DFT-PBE gives Mn3Si (Fm-3m, #225) (remark: doubtful) a density of states N(E) averaged over approximately E_F ± 0.4 eV of 0.829 states/eV per atom, a spin polarisation in the vicinity of the Fermi level of 70.67 % and a maximum site-projected spin moment of 2.197 Bohr magnetons. When Mn3Si (Fm-3m) is measured, the ordered moment is 0.2 μB (Heusler type, for Mn, Mn II site, approximate).

DFT-PBE gives a neutral Mn-on-Ir antisite defect in Mn3Ir (P63/mmc, #194) (24-atom supercell, Ir-rich conditions) (remark: doubtful: the run may have ended in a false, metastable or unconverged electronic or spin state) a defect formation energy of 1.2 eV.

RPBE gives the B1 PbSe(001) surface (film thickness 9.1 Å) (remark: doubtful: it includes the strain energy of another functional's geometry) a specific surface energy of 0.1 J/m².

DFT-PBE predicts that a neutral In-on-Sb antisite defect (site 3 of 4) in In5AlSb6 (Pmm2, #25) (24-site supercell, all Δμ = 0 relative to the elemental phases) (remark: doubtful: it includes the strain energy of another functional's geometry) has a defect formation energy of 1.4 eV.

DFT-r2SCAN predicts that LuSiGeNbO8 (I-4m2, #119) has a single-crystal elastic constant C33 of 447.5 GPa, a single-crystal elastic constant C44 of 95.90 GPa, a highest zone-center phonon frequency of the computed cell of 1043 1/cm, an enthalpy of mixing ΔH_mix from the I-4m2 end members LuSi2NbO8 and LuGe2NbO8 of -3.441 meV per atom, a Poisson's ratio (Voigt–Reuss–Hill average) of 0.304 and a polycrystalline longitudinal sound velocity of 7.520 km/s.

PBE+D3(BJ) gives a neutral Te vacancy (site 3 of 3) in HfSnTe3S (Pm) (24-atom cell, from the pure elements) a defect formation energy of 0.9 eV.

DFT (LDA) predicts that a two-dimensional crystal of 2H-WSSe (3 ML) has a calculated E_g of 0.4 eV. Measurements on WSSe (P3m1) find an optical gap of 1.89 eV (film, 1 layer, 4 K, reflectance contrast and photoluminescence).

PET-OMat-S (machine-learned potential) gives a substitutional S impurity at the N site (next to 2 Al and 2 Ga) in GaAl2N3 (Cmc21, #36) (1/18 substitution) a substitutional energy of 2.1 eV.